Simulation summary

sodium tetrafluoridobromate(III) (I4/mcm, No. 140) was studied in r²SCAN+rVV10, where its volume equals 13.8 Å³ per atom.
C15 Al2Sc (Fd-3m, No. 227) was studied in DFT-r2SCAN, where its volume equals 17.9 Å³ per atom.
VNbHgO6 (C2/m, No. 12) was studied in r²SCAN+D4, where its static dielectric constant equals 17.2.
Within r²SCAN+rVV10 with independent particles and HSE06's gap, at long wavelengths, niobium(IV) oxychloride (C2, No. 5) is found to have a long-wave birefringence by independent particles of 0.483 and a long-wave refractive index by independent particles of 2.27.
In4Zn2La (Cmmm, No. 65) was studied in DFT-PBEsol, where its density equals 7.55 g/cm³ and its states at Fermi level equals 0.49 per eV per atom.
Within AMSET (r²SCAN's bands fitted to HSE06's, with spin-orbit coupling), demicheleite-(Cl) (bismuth thiochloride) (temperature: 300, bands: hse06, carriers: electrons, doping: 19) is found to have a mobility of electrons at 300 K by AMSET of 10 cm²/(V s), a mobility of electrons at 300 K by AMSET along the second-best axis of 7 cm²/(V s), a share of polar phonons in the pure crystal's scattering of electrons at 300 K of 98 %, a rate at which polar phonons scatter electrons in the pure crystal at 300 K of 232.8 per ps and a Seebeck coefficient with 10¹⁹ electrons per cm³ at 300 K by AMSET of -264 μV/K.
Within r²SCAN+rVV10, WC-type zirconium monotelluride is found to have a formation energy of -1.07 eV per atom.
Experiment gives AlSnO4B (Pnma) a band gap of 3.69 eV (powder, UV/Vis diffuse reflectance). AlSnO4B (Pnma, No. 62) was studied in DFT-HSE06, where its computed least direct gap equals 3.66 eV.
As measured, ZrAl2 (C14 Laves, MgZn2 type (hP12), P63/mmc) has a formation enthalpy of -168.9 kJ/mol (298 K, solution calorimetry in liquid Al). Within DFT-r2SCAN, zirconium dialuminide (Fd-3m, No. 227) is found to have a formation energy of -0.60 eV per atom.
TiNF (Pbcm) was studied in DFT-r2SCAN, where its formation energy equals -2.51 eV per atom.
Within r²SCAN+rVV10, BiSbS2I2 (Pmn21, No. 31) is found to have a volume of 30.5 Å³ per atom.
Within DFT (LDA), TiS (P63/mmc) (compare: structure) is found to have a computed band gap in LDA of 0.00 eV.
Within DFT-r2SCAN, Ir2ScGdH4 (Amm2, No. 38) is found to have a formation energy of -0.69 eV per atom.
IrLu2GeTe (R3m, No. 160) was studied in DFT-r2SCAN, where its formation energy equals -1.15 eV per atom.
In the lab, Cu2ZnSiSe4 (Pmn21) shows a band gap of 2.35 eV (roughly, a direct gap, at room temperature, by electrolyte electroreflectance, on a single crystal). copper zinc silicon selenide (Pmm2, No. 25) was studied in DFT-HSE06, where its computed band gap equals 0.55 eV.
HgSrS2 (C2/m, No. 12) was studied in DFT-PBEsol, where its density equals 5.00 g/cm³.